Task: estimate the HSE06 result for rhombohedral Ag2SrSnCl6 in R3, No. 146.
Answer: bulk modulus K 22 GPa

Q: What does HSE06 give for SrMgIn2 in Fm-3m?
A: The formation energy from the elements is -0.3 eV/atom.

Q: What does PET-MAD-S 1.6+D3(BJ) (machine-learned potential) give for Te4As3PCl4 in P3m1?
A: The formation energy from the elements is -0.4 eV/atom.

Q: What does SevenNet-l3i5 (machine-learned potential) give for La2Ni3Ge in P-6m2 (remark: without LO-TO splitting)?
A: The ω_max(Γ) is 216 cm-1.

Task: estimate the LDA result for La2SrIn in P4/mmm.
Answer: mean Fermi velocity ⟨vF⟩ 1.892 10⁵ m/s

Task: estimate the PET-OMat-S (machine-learned potential) result for hexagonal BaAlSn in P-6m2, No. 187.
Answer: formation energy from the elements -0.4 eV/atom

Q: What does HSE06 give for rhombohedral ZnRhF6 in R-3, No. 148?
A: The calculated bandgap energy is 2.2 eV.

Task: estimate the r2SCAN result for SrZnAg in P-6m2.
Answer: ρ0λ within the basal plane 11.21 10⁻¹⁶ Ω m²

Task: estimate the HSE06 result for Rb2AuBi in Cmcm.
Answer: lowest optical-branch frequency at the BZ center (negative for an imaginary mode) 26.66 cm-1

Q: What does r2SCAN give for orthorhombic MgAg2SiSe4 in Pmn21, No. 31?
A: The lowest optical-branch frequency at the BZ center (negative for an imaginary mode) is 26.30 cm-1, the direction-averaged optical dielectric constant is 6.055 and the n∞ (orientational average) is 2.461.

Task: estimate the r2SCAN result for rhombohedral InGaZnO4 in R3m, No. 160 (uniaxially strained by -3% along [11-20]).
Answer: lowest optical-branch frequency at the BZ center (negative for an imaginary mode) 86.94 cm-1, direction-averaged optical dielectric constant 4.067 and n∞ (orientational average) 2.017
In experiments on unstrained InGaZnO4 (phase not stated), the electronic permittivity is 3.6.

Task: estimate the MACE-MPA-0 (machine-learned potential) result for HfHgCu4 in F-43m.
Answer: lowest optical-branch frequency at the BZ center (negative for an imaginary mode) 83.28 cm-1

Task: estimate the r²SCAN+SOC result for tetragonal Lu4Si3GeS4 in I-42m, No. 121.
Answer: volume per atom 19 A^3/atom

Task: estimate the PET-OMat-S (machine-learned potential) result for orthorhombic Y2Hf3TiIr4 in C222, No. 21.
Answer: formation energy from the elements -0.8 eV/atom

Q: What does PBEsol give for monoclinic FrAlS2 in C2/c, No. 15?
A: The static dielectric constant κ is 8.

Task: estimate the PBEsol result for Cs2KRbAu4Se4 in Imm2 (-2% uniaxial strain along [100]) (remark: without LO-TO splitting).
Answer: ω_max(Γ) 235 cm-1

Q: What does PET-OMAD-S (machine-learned potential) give for tetragonal In5P4Sb in I-4m2, No. 119 (remark: without LO-TO splitting)?
A: The ω_max(Γ) is 314 cm-1.

Q: What does PBEsol give for SnPbGe4 in Imm2 (+6.75% shear strain between [010] and [100])?
A: The near-Fermi-level density of states (DOS, window half-width ≈ 0.2 eV) is 0.191 states/eV per atom, the strain-induced change in total energy is 6.818 meV/atom and the shear stress is 1.161 GPa.

Q: What does PET-OMAD-S (machine-learned potential) give for rock-salt TaC in Fm-3m, No. 225 (uniaxially strained by +4.5% along [110])?
A: The strain-induced change in total energy is 22.43 meV/atom and the tension-positive uniaxial stress is 15.29 GPa.

Task: estimate the PBEsol result for trigonal Ta5W in P-3m1, No. 164 (external pressure of 4 GPa).
Answer: volume per atom 17 A^3/atom

Q: What does PET-OMat-S (machine-learned potential) give for hexagonal BaSrMg4Ag6 in P6/mmm, No. 191?
A: The ΘD (elastic) is 226.8 K.

Q: What does r²SCAN+rVV10 give for rhombohedral Ca2Rh3Pd in R-3m, No. 166 (at the lattice parameters of Ca2Rh3Ni)?
A: The near-Fermi-level density of states (DOS, window half-width ≈ 0.2 eV) is 0.655 states/eV per atom.

Task: estimate the PBEsol result for tetragonal WPtRu in P4/nmm, No. 129.
Answer: volume per atom 15 A^3/atom

Task: estimate the PBEsol result for tetragonal Mg5Ni in P4/mmm, No. 123.
Answer: ρ0λ along c 10.98 10⁻¹⁶ Ω m²

Q: What does MS0 give for monoclinic BaAuSi2P3 in P21/m, No. 11?
A: The formation energy from the elements is -0.5 eV/atom.

Task: estimate the rev-vdW-DF2 result for trigonal HfSn2O6 in P-31m, No. 162.
Answer: lowest optical-branch frequency at the BZ center (negative for an imaginary mode) 96.21 cm-1

Q: What does TM give for MgLuNO in P4/mmm?
A: The harmonic average of the effective mass of holes over crystal directions is 0.255 m₀.

Task: estimate the PBEsol result for Ca2Cd2SiGe in Imma (remark: doubtful).
Answer: near-Fermi-level density of states (DOS, window half-width ≈ 0.4 eV) 0.261 states/eV per atom

Q: What does LAK give for rhombohedral GaAlAsSb in R3m, No. 160?
A: The formation energy from the elements is -0.3 eV/atom.

Task: estimate the evGW@r²SCAN result for tetragonal Rb2NaLiS2 in P-4m2, No. 115.
Answer: calculated smallest direct gap 5.318 eV

Q: What does SCAN+rVV10 give for ramsdellite TiO2 (external pressure of 5 GPa)?
A: The volume per atom is 11 A^3/atom.
Experimentally, TiO2 (Pnma) at ambient pressure has a volume of 11.43 Å³/atom (diffraction).

Task: estimate the DSH result for triclinic SiGeSe4O12 in P-1, No. 2.
Answer: calculated bandgap energy 7.9 eV